DFT results

- rhombohedral ordered AlP0.5As0.5 (space group R3m, No. 160), under uniaxial strain of +1.5% in the [11-20] direction, other dimensions fixed: SevenNet-l3i5+D3(BJ) (machine-learned potential) (remark: without LO-TO splitting) highest optical phonon frequency at Γ 413 1/cm
- monoclinic ordered Si0.5Ge2.5N4 (space group Pm, No. 6), ε_biax = +3% in the (001) plane: PET-OMat-S (machine-learned potential) atomic volume 13 A^3/atom
- Ge3SSeTe (space group P3m1): WC calculated minimum direct energy gap 0.369 eV
- orthorhombic ordered Ge0.5Si0.5O2 (space group C222_1, No. 20): PBE+D3 average high-frequency dielectric constant 2.564, orientationally averaged refractive index in the long-wavelength limit 1.601
- chalcopyrite cadmium tin arsenide: PBE+D3(BJ) c44 30.65 GPa, Poisson's ratio νH in the Hill approximation 0.311, longitudinal sound speed in the polycrystalline material 3.860 km/s, S-wave velocity of the polycrystalline material 2.020 km/s, Debye temperature from elastic constants 219.9 K; vs expt.: transverse speed of sound = 2.06 km/s, Debye temperature = 223 K (from elastic constants)
- cubic Ca3CTe (space group Pm-3m, No. 221): rSCAN atomic volume 25 A^3/atom
- trigonal MoSSe (space group P-3m1, No. 164): PBE+D3(BJ) frequency of the lowest Γ-point optical mode (negative values denote imaginary frequencies) 32.33 1/cm
- trigonal ZnSiN2 (zinc silicon nitride) (space group P3m1, No. 156): PET-MAD-S 1.6 (machine-learned potential) heat of formation -0.7 eV atom⁻¹
- K2Li8NbSbO10 (space group P1): GGA-PBE calculated E_gap 3.7 eV
- gamma-CuTi-type TiAg: GGA-PBEsol length of lattice vector a 2.872 Å, lattice parameter c 8.034 Å, mass density 7.802 g cm⁻³, mean nearest-neighbor separation 2.819 Å, shortest center-to-vertex distance in the Ti coordination polyhedron 2.765 Å, longest Ti–neighbour distance in the first coordination sphere 2.893 Å; vs expt.: a = 4.11 Å (tP4)
- HfSiTe (hafnium silicon telluride), atomically thin sheet, isotropic in-plane strain of +0.5%: GGA-PBEsol frequency of the lowest Γ-point optical mode (negative values denote imaginary frequencies) 59.45 1/cm
- α-cristobalite silica, under uniaxial strain of +2.4% in the [100] direction, other dimensions fixed: r²SCAN calculated minimum direct energy gap 6.264 eV; vs expt.: unstrained SiO2 (P42/mnm): optical gap = 8.75 eV (single crystal, 290 K, optical absorption threshold)